Simulation summary

Formula & Space group & Theory & Volume per atom [Å^3/atom] & lab value \\
\hline
ThTl$_{2}$F$_{6}$ & P$\bar{6}$2m & r²SCAN & 17.4 & - \\
Pt$_{3}$MnO$_{6}$ & Cmmm & PBEsol & 11.2 & - \\
Co$_{2}$Np & R3m & r²SCAN & 14.9 & Co2Np (Fd-3m): volume 14.56 Å³/atom (diffraction) \\
ZnMnO3 & R-3 & PBE & 10.1 & - \\
Sn$_{5}$Pb$_{4}$Cs$_{4}$ & I4mm & r²SCAN & 46.8 & - \\
Na2AgZrO4 & C2/m & r²SCAN & 12.6 & - \\
AuRbO & I4/mmm & rev-vdW-DF2 & 24.0 & - \\
TlCuMnF6 & C2/c & r²SCAN & 15.2 & - \\
VLi$_{2}$Sb & I4/mmm & PBE & 17.1 & - \\
CoMnRbH$_{6}$ & Imma & r²SCAN & 9.8 & - \\
CmTiTa3C5 & R3m & r²SCAN & 11.8 & - \\
CaNH & P4/nmm & PBE & 14.3 & - \\
hexagonal Th$_2$ReTe & P6$_3$/mmc & PBE & 29.7 & - \\
IOF3 & Cm & r²SCAN+rVV10 & 14.9 & - \\
PbMnF6 & R-3 & HSE06 & 17.1 & - \\
SrAl2Se4 & I-4 & PBE & 28.4 & - \\
Np$_{2}$CsO$_{7}$ & P4/nmm & r²SCAN & 18.5 & - \\
Al$_{2}$MgSe$_{4}$ & R3m & HSEsol & 23.1 & - \\
AlBe$_{3}$LiO$_{5}$ & P6$_{3}$mc & r²SCAN & 7.3 & - \\
orthorhombic calcium hydride & - & r²SCAN & 11.8 & volume 12.23 Å³/atom (293 K, diffraction) \\
BeB2C2 & P3m1 & r²SCAN & 8.1 & - \\
YBH$_{4}$Br$_{2}$ & C2/m & r²SCAN+rVV10 & 17.7 & - \\
lanthanum oxyselenide & P$\bar{3}$m1 & r²SCAN & 20.8 & volume 20.44 Å³/atom (diffraction) \\
rubidium cobalt trichloride & Pm$\bar{3}$m & HSE06 & 24.4 & - \\
1T-ZrTe2 & P-3m1 & r²SCAN+D4 & 31.5 & - \\
Lu2ZnP2S & R3m & r²SCAN+rVV10 & 20.5 & - \\
LaSBr & P21/c & vdW-DF3-opt2 & 29.0 & - \\
Ta$_{9}$InO$_{24}$ & C2/c & r²SCAN & 12.5 & - \\
Cr$_{2}$LiF$_{6}$ & P4$_{2}$nm & r²SCAN & 11.2 & - \\
Gd$_{3}$O$_{4}$ & C2/m & PBE & 16.0 & - \\
potassium ozonide & Imm2 & HSE06 & 19.2 & KO3 (I4/mcm): volume 16.35 Å³/atom (diffraction) \\
CaMnF6 & R-3 & r²SCAN+U & 13.8 & - \\